DFT results

compound; symmetry; system; experimental value; functional; remark; volume [Å³/atom]
CSi7; R3; -1% uniaxial strain along [11-20]; -; MEAM (force field); -; 15.6
Ca4CI4; I4/mmm; -; -; PET-MAD-S 1.6 (machine-learned potential); -; 29.5
PdNi3Ge2Si2; Pm; biaxially strained by -1.5% in the (010) plane; -; DFT (PBE); -; 13.5
Na2ZnBr4; Pnma; -1.6% biaxial strain in the (001) plane; unstrained Na2ZnBr4 (Pnma): volume 29.81 Å³/atom (diffraction); PET-OMat-S (machine-learned potential); -; 30.7
TiC2O6; C2; -; -; DFT (PBE); -; 10.2
MoP; P-6m2; -; volume 14.35 Å³/atom (diffraction); DFT (r2SCAN); -; 14.5
ordered Hf0.5Zr0.5N; P-6m2; biaxially strained by -1.5% in the (11-20) plane; -; DFT (PBE); -; 11.7
Ta5WN3; Cm; biaxially strained by -1% in the (100) plane; -; DFT (PBE); -; 13.1
γ-PtBi2; -; biaxially strained by -2% in the (0001) plane; unstrained PtBi2 (Pa-3): volume 25.09 Å³/atom (diffraction); DFT (PBE); -; 26.7
Y2ScNbO7; Cm; biaxially strained by -1.2% in the (010) plane; -; PET-OMAD-S (machine-learned potential); -; 15.4
Ni3Cu3Sn2; Pmm2; biaxially strained by +2% in the (100) plane; -; DFT (PBEsol); -; 13.3
NbTi3Si4; Pmmm; -; -; DFT (PBE); -; 15.0
Ag2InVO5; P4mm; -; -; DFT (PBE); -; 13.9
SrPbTi2O6; P4/mmm; -; -; SevenNet-0 (machine-learned potential); -; 12.4
AgPb2Sn2; Ccc2; -; -; DFT (PBEsol); -; 26.6
AuSbS2; C2/m; -; -; DFT (PBE); -; 22.1
gamma-Ge3N4; Fd-3m; -; -; DFT (PBE); -; 10.3
Ga2Al5As7; C2; C2 ordered phase, 48% dissimilar pairs; -; GFN1-xTB (tight binding); -; 22.3
ordered AlAs0.5Sb0.5; P-4m2; P222 ordering; -; MACE-MPA-0 (machine-learned potential); -; 26.4
wüstite (FeO); -; +3% uniaxial deformation along [111]; unstrained FeO (Fm-3m): volume 10.12 Å³/atom (298 K, diffraction); DFT (PBE); -; 10.0
L10 TiGa; P4/mmm; -; -; DFT (PBEsol); -; 15.1
LaSO; Cmce; +0.75% uniaxial deformation along [100]; unstrained LaSO (Cmce): volume 19.43 Å³/atom (diffraction); DFT (PBEsol); -; 18.9
ordered Na0.5Li0.5AuGe; Imm2; -; -; DFT (PBEsol); -; 18.7
GaBP2; R3m; -; -; DFT (r2SCAN); -; 15.8
LaBiAl2O6; R32; -; -; DFT (PBEsol); -; 10.8
BaLa2Zr; P-6m2; -; -; PET-OMat-S (machine-learned potential); -; 36.3
Ca2ZrFeO6; Fm-3m; -; -; DFT (PBE); doubtful; 12.0
ordered In1.5Ga0.5O3; R3; biaxially strained by -1.6% in the (10-10) plane; -; CHGNet 0.3.0 (machine-learned potential); -; 12.2
SrLa; R-3m; -; -; DFT (LDA); -; 38.5
Cu; Fm-3m; -; volume 11.81 Å³/atom (diffraction); DFT (PBE); -; 12.0
Ge2HfN4; Pm; -; -; PET-OMat-S (machine-learned potential); -; 14.1
Zn4P2S; P4/mmm; -; -; PET-MAD-S 1.6 (machine-learned potential); -; 17.9